WC gives trigonal Ti1 Zn2 [#164] a DOS within ~0.2 eV of E<sub>F</sub> of 0.586 states/eV per atom.

hybrid DFT (HSE06) predicts that tetragonal F4 O2 Rb2 Se1 [#139] has a Debye temperature from elastic constants of 183.7 K.

DFT-PBEsol predicts that Pd4Se [P-421c] (-1% biaxial strain in the (001) plane) has a wavenumber of the lowest-lying optical phonon at the Brillouin zone centre (negative if imaginary) of 69.56 cm^-1.

r²SCAN+D3(BJ) predicts that AlBiSe [P21/m] (-1.2% uniaxial strain along [010]) (remark: without LO-TO splitting) has a highest Γ-point phonon frequency of 396 cm^-1.

AM05 predicts that orthorhombic Al3 La4 Ni1 [#25] (remark: doubtful: it includes the strain energy of another functional's geometry) has a formation energy per atom of -0.26 eV/atom.

DFT (r2SCAN) gives tetragonal Bi1 N1 Y2 [#129] a lattice parameter along the a axis of 4.547 angstrom, a c-axis lattice parameter of 9.062 angstrom, a density ρ of 7.105 g/cm3, an avg. NN distance r<sub>NN</sub> of 2.502 angstrom, a distance from bismuth to the closest atom in its first coordination shell of 3.216 angstrom and a longest Bi bond length in the first coordination shell of 3.865 angstrom.

DFT-PBEsol predicts that cubic Cs2 H6 Pd1 [#225] has a bulk modulus B of 13 GPa.

r²SCAN+D3(BJ) predicts that trigonal La1 Lu1 O6 Sc2 [#156] (on the lattice of LaY2LuO6) has a wavenumber of the lowest-lying optical phonon at the Brillouin zone centre (negative if imaginary) of 51.08 cm^-1, an average electronic part of the relative permittivity of 4.503, a directionally averaged long-wavelength refractive index of 2.122 and a linear birefringence (e-ray index minus o-ray index) of -0.038.

hybrid DFT (HSE06) predicts that trigonal Cd1 F6 Sc1 Tl1 [#149] has a calculated band gap of 5.91 eV.

DFT (r2SCAN) gives hexagonal InGaO<sub>3</sub> [#194] a cell volume per atom of 11.5 Å^3/atom. As measured, InGaO3 (P63/mmc) has a volume of 11.42 Å³/atom (diffraction).

RPA@r²SCAN gives cubic In2 Li1 Pd1 [#225] a formation energy per atom of -0.51 eV/atom.

HISS+SOC predicts that trigonal Ni1 O6 Se1 Sr1 [#149] has a wavenumber of the lowest-lying optical phonon at the Brillouin zone centre (negative if imaginary) of 130.4 cm^-1.

MVS gives trigonal Pb1 Te2 Zn1 [#156] a CBM effective mass of 0.33 m_0.

hybrid DFT (HSE06) gives monoclinic Ag1 Au1 Ba2 O4 [#12] a distance from barium to the closest atom in its first coordination shell of 2.707 angstrom and a longest Ba bond length in the first coordination shell of 2.754 angstrom.

MS-B86bl predicts that trigonal Hf6 N2 O1 [#162] has a DOS within ~0.4 eV of E<sub>F</sub> of 0.642 states/eV per atom.

DFT-PBEsol gives MoSi2-type Au2Al [I4/mmm] (+1% biaxial strain in the (110) plane) a cell volume per atom of 16.3 Å^3/atom.